| Crystal | Symmetry | Case | Theory | Volume [Å3/atom] | experiment |
|---|---|---|---|---|---|
| Heusler ScCu2Ga | Fm-3m | - | r²SCAN | 14.5 | volume 14.59 Å³/atom (diffraction) |
| hcp Zn | P63/mmc | - | r²SCAN | 14.2 | volume 15.21 Å³/atom (diffraction) |
| stishovite (SiO2) | P42/mnm | at 2 GPa | r²SCAN | 7.7 | SiO2 (P42/mnm) at ambient pressure: volume 7.77 Å³/atom (300 K, diffraction) |
| rocksalt ScN | Fm-3m | +0.8% [110] uniaxial strain | LDA | 10.9 | unstrained ScN (Fm-3m): volume 11.46 Å³/atom (diffraction) |
| delafossite CuScO2 | R-3m | - | GGA-PBE | 13.1 | volume 12.75 Å³/atom (diffraction) |
| rocksalt LiCl | Fm-3m | - | GGA-PBEsol | 16.2 | volume 17.00 Å³/atom (diffraction) |
| MoAl2 | P4/mmm | - | WC | 18.8 | - |
| Nb2MoB6 | R-3m | - | vdW-DF-C09 | 9.0 | - |
| cubic Fe | Fm-3m | - | MEAM (force field) | 11.8 | volume 11.58 Å³/atom (diffraction) |
| rocksalt CaS | - | - | GGA-PBE | 23.3 | volume 23.03 Å³/atom (diffraction) |
| D022 TiAl3 | - | -0.8% [001] uniaxial strain | r²SCAN | 15.6 | - |
| cubic CaPb3S4 | Pm-3m | - | PET-OMAD-S (machine-learned potential) | 25.0 | - |